First-principles data

Calculations on hexagonal Sc3In in P63/mmc with SCAN yield a longitudinal speed of sound of 5.25 km/s, a transverse speed of sound of 3.06 km/s and a Debye temperature of 356 K. In the lab, Sc3In (P63/mmc) shows a Debye temperature of 343 K (from elastic constants, sound velocity).

With HSE06+D3, we obtain for scheelite-type calcium molybdate in I4_1/a (remark: the highest of several in any direction) a LO phonon at Γ of 954 cm⁻¹.

Calculations on cerium hexaboride (CeB6) in Pm-3m with AM05 yield a spin moment of Ce of 0.56 μB. Measurements on it find an ordered moment of 0.7 μB (CaB6 type, for Ce, 1.3 K).

With revPBE, we obtain for double perovskite barium magnesium tungstate in Fm-3m a static permittivity of 27.5. In the lab, it shows a static permittivity of 19 (complex perovskite, at microwave frequency).

With r²SCANh, we obtain for cadmium tetraphosphide (CdP4) in P2_1/c a calculated band gap of 1.06 eV. In experiments on it, the optical gap is 1.0 eV (monoclinic, polycrystal, 300 K, optical absorption edge).

Calculations on corundum-type vanadium(III) oxide in R-3c with r²SCAN0 yield a volume of 10.0 Å³/atom. Experimentally, V2O3 (R-3c) has a volume of 9.88 Å³/atom (diffraction).

Calculations on InPS4 in I-4 with r²SCAN+D3 yield an energy of formation of -0.50 eV/atom.

Calculations on BiPS4 in Ibca with HSE06+D3 yield a lattice constant a of 10.832 Å, a lattice constant b of 10.465 Å and a lattice constant c of 19.203 Å. When it is measured, a = 10.601, b = 11.112, c = 19.661 Å (diffraction, on the paper's own axes).

Calculations on wurtzite cadmium selenide with optB88-vdW yield an elastic constant C33 of 75.8 GPa, an elastic constant C44 of 11.2 GPa and an elastic constant C66 of 12.4 GPa. Measurements on CdSe (P63mc) find a C33 of 84.51 GPa (single crystal, 298 K), a C44 of 13 GPa and a C66 of 14.41 GPa (single crystal, 298 K).

Calculations on cotunnite-type calcium hydride with PBE0 yield a lattice constant a of 5.896 Å, a lattice constant b of 3.566 Å and a lattice constant c of 6.757 Å. In experiments on it, a = 5.97, b = 3.602, c = 6.834 Å (150 K, diffraction, on the paper's own axes).

With rVV10, we obtain for antifluorite Mg2Sn in Fm-3m an energy of formation of -0.17 eV/atom. Measurements on Mg2Sn (Fm-3m) find a formation enthalpy of -18.3 kcal/mol (298 K).

Calculations on La4Cu6MnS10 in P-1 (on the r2SCAN structure) with B3LYP yield a calculated band gap of 2.90 eV.

With DFT (r2SCAN), we obtain for B1 rubidium chloride a longitudinal speed of sound of 3.17 km/s, a transverse speed of sound of 1.73 km/s and a Debye temperature of 166 K. As measured, it has a longitudinal speed of sound of 3.056 km/s (rock salt, 295 K, Hill average from single-crystal stiffnesses, ultrasonic pulse), a transverse speed of sound of 1.65 km/s (298 K) and a Debye temperature of 161 K (NaCl structure, 298 K, from Debye-Waller factors, X-ray/neutron diffraction or Mossbauer).

Calculations on manganese distannide (MnSn2) in I4/mcm with PBE0 yield a lattice constant a of 6.947 Å and a lattice constant c of 5.533 Å. Experimentally, MnSn2 (I4/mcm) has a = 6.66 Å (tI12).

Calculations on rock-salt TaC in Fm-3m with BLYP yield an energy of formation of -0.51 eV/atom. In the lab, it shows a formation enthalpy of -0.7592 eV/atom (298 K).

Calculations on phenacite-type germanium(IV) nitride with OFR2 yield an energy of formation of -0.14 eV/atom. Measurements on Ge3N4 (phase not stated) find a formation enthalpy of -15.1 kcal/mol (298 K).

With AM05, we obtain for cubic boron nitride a TO phonon at Γ of 1049 cm⁻¹. When it is measured, the zone-centre TO phonon is 130.9 meV (zincblende).

With hybrid DFT (HSE06), we obtain for Ba2YbTaO6 in Fm-3m a volume of 14.8 Å³/atom. In experiments on it, the volume is 14.77 Å³/atom (diffraction).

Calculations on AlB2-type hafnium diboride in P6/mmm with hybrid DFT (HSE06) yield a volume of 9.8 Å³/atom. As measured, HfB2 (P6/mmm) has a volume of 9.90 Å³/atom (diffraction).

Calculations on La10OSe14 in I4_1/acd with LAK yield an energy of formation of -2.35 eV/atom.

Calculations on CsCl-type CsBr in Pm-3m with r²SCAN+rVV10 yield an isotropic shear modulus of 11.2 GPa, an isotropic Young's modulus of 27.8 GPa, an isotropic Poisson's ratio of 0.244, an elastic constant C11 of 33.5 GPa, an elastic constant C12 of 10.4 GPa and an elastic constant C13 of 10.4 GPa. Measurements on it find a shear modulus of 8.6 GPa, a Young's modulus of 22.39 GPa (CsCl structure, polycrystal, 298 K, Voigt-Reuss-Hill average of single-crystal constants, from single-crystal elastic constants), a Poisson's ratio of 0.263 (CsCl type, single crystal, 286 K, Hill average of single-crystal constants, ultrasonic pulse), a C11 of 31 GPa (cesium chloride, single crystal) and a C12 of 8.4 GPa (single crystal, 293 K, ultrasonic).

Calculations on rock-salt TmTe in Fm-3m (4f electrons in the valence) with hybrid DFT (HSE06) yield a calculated band gap of 0.81 eV. As measured, it has a band gap of 0.35 eV.

Calculations on alpha-gadolinium metal with BEEF-vdW yield a spin moment of Gd of 7.23 μB. Experimentally, it has an ordered moment of 6.44 μB (single crystal, for Gd, local 4f moment by spin density integration, below saturation at unstated measurement temperature, excludes conduction electron polarization, polarized neutron diffraction).

With revPBE, we obtain for rock-salt TiC in Fm-3m an energy of formation of -0.79 eV/atom. In the lab, it shows a formation enthalpy of -183.8 kJ/mol (face-centred cubic, 298 K).